Simulation summary

Crystal, Symmetry, Case, Theory, Remark, Result, experimental value
orthorhombic BaYb2NiO5, Immm, uniaxially strained by -0.75% along [001], DFT (PBEsol), 4f moments left out, net magnetization 0.13 μB/atom, -
monoclinic V2Au, C2/m, -, r2SCAN meta-GGA, -, shortest V–neighbor distance in the first coordination shell 2.466 Å; first-shell V bond distance (max.) 3.177 Å, -
tetragonal CdHfO3 (cadmium hafnate), I4/mcm, -, DFT (PBEsol), -, volume per atom 12.6 A^3/atom, -
rhombohedral CsAuF6 (cesium hexafluoroaurate(V)), R-3, -, optB86b-vdW, doubtful, direction-averaged hole mass m_h (harmonic mean) 6.208 m_e, -
cubic Ag2ZnO4, Fd-3m, -, HSE12s, "doubtful: a missing or small moment may come from starting with too little spin, or none", theoretical VBM–CBM gap 0.00 eV, -
orthorhombic ZnNi5, Cmmm, same cell size and shape as MgNi5, DFT (PBEsol), -, net magnetization 0.33 μB/atom, -
orthorhombic MoN (molybdenum mononitride), Pnma, -, HSE06 hybrid DFT, -, N(E) within ~0.2 eV of E_F 0.247 states/eV per atom, -
triclinic BiSbCrO5, P-1, -, PBE+U, -, E_f -1.85 eV/atom, -
tetragonal Ni2CuIn, P4/mmm, -, SCAN, doubtful, average electron speed at the Fermi level 3.925 10⁵ m/s, -
MoCr4Ga, F-43m, -, HSE06 hybrid DFT, -, lowest ω_opt(Γ) (< 0 if imaginary) 183.0 1/cm, -
AgNi8CuSn2, P3m1, -, HSE06 hybrid DFT, -, N(E) within ~0.4 eV of E_F 0.529 states/eV per atom, -
rhombohedral Mg2InSbO6, R3, uniaxially strained by -2% along [0001], HSE06 hybrid DFT, -, energy at which optical absorption first reaches 10 per micrometre 5.242 eV; spectral reflectance at 589 nm 8.405 %; real part of the complex refractive index at 589 nm 1.817; extinction coefficient κ (λ = 589 nm) 0.000; real part of the complex refractive index at 193 nm 2.063; extinction coefficient κ (λ = 193 nm) 0.315, -
δ-GaSe, P63mc, -2.4% uniaxial strain along [1-100], HSE06+D3, -, theoretical smallest direct gap 2.167 eV; strain-induced change in total energy 4.025 meV/atom; uniaxial stress (tension positive) -2.261 GPa, "GaSe (P63mc): band gap 3.5 eV (film, 1 layer, 77 K, scanning tunnelling spectroscopy)"
Au2Al2GeO6, C2/m, on the lattice of Ag2Al2GeO6, optB88-vdW, -, theoretical VBM–CBM gap 0.00 eV, -
orthorhombic ZnNiO2, Pmmm, -, HSE06 hybrid DFT, -, theoretical VBM–CBM gap 3.19 eV, -
trigonal CsGeBiCl6, P312, -, r2SCAN meta-GGA, -, volume per atom 36.8 A^3/atom, -
rhombohedral K4CuP2, R-3m, -, PET-OMat-S (machine-learned potential), -, K_0 17 GPa, -
HfZr2CrC4, C2/m, -, DFT (PBEsol), without LO-TO splitting, ω_max(Γ) 702 1/cm, -
triclinic In5AlAs2P4, P1, (010)-plane biaxial strain: +1%, r2SCAN meta-GGA, -, direction-averaged hole mass m_h (harmonic mean) 0.202 m_e; strain-induced change in total energy 1.795 meV/atom; mean in-plane stress (negative in compression) 1.131 GPa, -
Te2O3F2, P-1, +3.6% uniaxial strain along [100], rev-vdW-DF2, -, volume per atom 14.5 A^3/atom, -
tetragonal YRuPO, P4/nmm, (001)-plane biaxial strain: +0.5%, SevenNet-0 (machine-learned potential), -, strain-induced change in total energy 0.733 meV/atom; mean in-plane stress (negative in compression) 1.491 GPa, -
hexagonal ZrSSe, P6_3mc, same cell size and shape as SnSSe, r2SCAN meta-GGA, -, direction-averaged hole mass m_h (harmonic mean) 0.386 m_e, -
rhombohedral CaRhF6, R-3, -, r2SCAN meta-GGA, doubtful, unit-cell edge length c 14.71 Å, -
monoclinic In4AlN3As2, Cm, -, PET-OMAD-S (machine-learned potential), -, volume per atom 18.4 A^3/atom, -